formula  symmetry  system  functional  remark  result  observed
B5P3N2  R3m  -  DFT (LDA)  -  hole mass (harmonic mean over directions) 0.328 m_e  -
ZrI4  P2/c  +2.4% uniaxial strain along [100]  SCAN  -  computed band gap 2.0 eV  -
MgCo2O4  Pmmn  -3.6% isotropic strain within the (100) plane  DFT-r2SCAN  doubtful  hole mass (harmonic mean over directions) 3.169 m_e  -
ZrTa3Nb4N8  P3m1  +0.5% isotropic strain within the (0001) plane  LAK  -  computed band gap 0.0 eV  -
Na5V2O6  P-31m  -  DFT-r2SCAN  -  net moment 0.2 μB per atom  -
YScO3  Pnma  -  SevenNet-0 (machine-learned potential)  -  energy of formation -3.6 eV per atom  -
CdIn2Se4  Aem2  -  HSE06@PBE  -  computed smallest direct gap 1.494 eV  CdIn2Se4 (P-42m): smallest direct gap = 1.72 eV (photocurrent spectral response in a photoelectrochemical cell)
B2AsSb  P-4m2  +2% isotropic strain within the (001) plane  MACE-MPA-0+D3(BJ) (machine-learned potential)  -  volume 16 Å³ per atom  -